| Formula | Symmetry | Theory | Remark | Result | experimental value |
|---|---|---|---|---|---|
| Th4CrNi2N7 | No. 71 | r²SCAN+rVV10 | - | largest local moment 2.10 μB; net magnetization 0.01 T; magnitude of the spin polarization at the Fermi level 0.00 %; magnetic energy difference ΔE = E_other − EFM (lowest-energy other order) -92 meV per magnetic atom | - |
| LiNbO3-type GaFeO3 | - | r²SCAN+U+rVV10 | - | largest local moment 3.92 μB; net magnetization 0.00 T; magnetic energy difference ΔE = E_other − EFM (lowest-energy other order) -151 meV per magnetic atom | GaFeO3 (Pc2_1n, Pna21): ordered moment = 4.5 μB (for Fe, Fe2 site); GaFeO3 (orthorhombic Pc2_1n, Pna21): saturation moment per atom = 0.09 μB (ceramic, 5 K, vibrating sample magnetometry) |
| Mg4Fe8(PO4)(SO4)7F8 | P1 | r²SCAN+U | the magnetic order is undecided | largest local moment 3.97 μB; net magnetization 0.02 T; magnetic energy difference ΔE = E_other − EFM (lowest-energy other order) -10 meV per magnetic atom | - |
| AuRb2 | No. 136 | r2SCAN meta-GGA | - | largest local moment 0.05 μB; net magnetization 0.05 T; magnitude of the spin polarization at the Fermi level 13 % | - |
| Ti4Ge3N8 | No. 166 | r2SCAN meta-GGA | the magnetic order is undecided | largest local moment 0.08 μB; net magnetization 0.02 T; magnitude of the spin polarization at the Fermi level 19 %; magnetic energy difference ΔE = E_other − EFM (lowest-energy other order) 0.7 meV per magnetic atom | - |
| Ti3CuBiSr3O12 | No. 161 | r2SCAN meta-GGA | - | largest local moment 1.01 μB; net magnetization 0.00 T; magnetic energy difference ΔE = E_other − EFM (lowest-energy other order) -29 meV per magnetic atom | - |
| TiNi2O4 | No. 227 | r²SCAN+U | - | largest local moment 1.69 μB; net magnetization 0.64 T; magnetic energy difference ΔE = E_other − EFM (lowest-energy other order) 0.7 meV per magnetic atom | - |
| PtPdOs3Ru5 | No. 6 | HSE06+D3 | - | largest local moment 0.20 μB; net magnetization 0.05 T | - |